Computed values

pyrochlore indium pyrosilicate was studied in r2SCAN meta-GGA (remark: without LO-TO splitting), where its highest zone-center phonon equals 844 cm⁻¹. Experiment gives In2Si2O7 (C2/m) a highest zone-centre phonon of 1175 cm⁻¹ (infrared spectroscopy). strontium iron arsenide [I4/mmm] was studied in r2SCAN meta-GGA (remark: without LO-TO splitting), where its highest zone-center phonon equals 270 cm⁻¹. Experiment gives it a highest zone-centre phonon of 264 cm⁻¹ (tetragonal ThCr2Si2 type, 300 K, polarized Raman scattering). AuAsO3 [C2/m] was studied in r2SCAN meta-GGA (remark: without LO-TO splitting), where its highest zone-center phonon equals 749 cm⁻¹. Within r2SCAN+rVV10, barium tetrachloroaluminate [P2/c] (remark: without LO-TO splitting) is found to have a highest zone-center phonon of 531 cm⁻¹. Gd2W2O9 [P21/c] was studied in r2SCAN meta-GGA (remark: without LO-TO splitting), where its highest zone-center phonon equals 908 cm⁻¹. Within r2SCAN+rVV10, Ba2BiAlS5 [Cmc21] (remark: without LO-TO splitting) is found to have a highest zone-center phonon of 485 cm⁻¹. Within r2SCAN+rVV10, Tl2GeS3 [P-1] (remark: without LO-TO splitting) is found to have a highest zone-center phonon of 419 cm⁻¹. Within r2SCAN meta-GGA, Pt2Sc2O7 [Fd-3m] (remark: without LO-TO splitting) is found to have a highest zone-center phonon of 747 cm⁻¹. Within r2SCAN meta-GGA, TaIrGe [F-43m] (remark: without LO-TO splitting) is found to have a highest zone-center phonon of 208 cm⁻¹. Within r2SCAN meta-GGA, Zr5Pb3Se [P63/mcm] (remark: without LO-TO splitting) is found to have a highest zone-center phonon of 267 cm⁻¹. weberite-type Na2Te2O7 was studied in r2SCAN meta-GGA (remark: without LO-TO splitting), where its highest zone-center phonon equals 841 cm⁻¹. Bi4MgO9 [P2/c] was studied in r2SCAN meta-GGA (remark: without LO-TO splitting), where its highest zone-center phonon equals 671 cm⁻¹. MnGe2F6 [P21/c] was studied in r2SCAN+U (remark: without LO-TO splitting), where its highest zone-center phonon equals 548 cm⁻¹. Ba5SrO6 [C2/m] was studied in r2SCAN meta-GGA (remark: without LO-TO splitting), where its highest zone-center phonon equals 395 cm⁻¹. Within r2SCAN+U, Na4CoO4 [P-1] (remark: without LO-TO splitting) is found to have a highest zone-center phonon of 694 cm⁻¹. La5Mo2O12 [P1] was studied in r2SCAN+U (remark: without LO-TO splitting), where its highest zone-center phonon equals 725 cm⁻¹.